crystal & symmetry & system & method & result & measured \\
\hline
ZrSSe & P21/m & - & optB88-vdW & energy of formation -1.62 eV/atom & - \\
ordered Mg$_{0.5}$Zn$_{0.5}$O & P3m1 & +3% (11$\bar{2}$0) biaxial strain & rigid-ion Morse (force field) & volume 12.2 Å³/atom & - \\
AuGaSeTe & P4mm & - & PET-OMat-S (machine-learned potential) & volume 29.0 Å³/atom & - \\
Co$_{4}$N & Pm$\bar{3}$m & applied [001]–[110] shear of +2.25% & MACE-MPA-0 (machine-learned potential) & energy relative to the unstrained cell 1.533 meV/atom; shear stress 2.174 GPa & - \\
AlLuO3 & P3m1 & - & PBE0@PBE & theoretical smallest direct gap 5.810 eV & - \\
ordered Sc$_{0.75}$In$_{0.25}$N & P4/mmm & - & PBEsol & elastic constant C33 354.0 GPa; elastic constant C44 143.0 GPa; Poisson's ratio (Hill average) 0.221; longitudinal speed of sound in a polycrystal 8.415 km/s; transverse speed of sound in a polycrystal 5.037 km/s; elastic Debye temperature 733.8 K & - \\
GaP & F$\bar{4}$3m & in the unit cell of GaAs & PBE & shear modulus (Hill average) 42.07 GPa; Young's modulus (Hill average) 92.70 GPa; elastic constant C11 83.82 GPa; elastic constant C12 16.29 GPa; elastic constant C44 48.72 GPa & GaP (zincblende, F-43m): C44 70.47 GPa (single crystal, 300 K, n-type, 1-8e16 cm-3); unstrained GaP (F-43m): shear modulus 55.3 GPa (isotropic average of measured elastic constants), Young's modulus 139 GPa (polycrystal, 298 K), C11 141.2 GPa (single crystal, 300 K), C12 62.1 GPa (298 K) \\
ordered GeS$_{0.5}$Se$_{0.25}$Te$_{0.25}$ & Pm & +1% (001) biaxial strain & GW (G₀W₀@PBE) & theoretical smallest direct gap 1.109 eV & - \\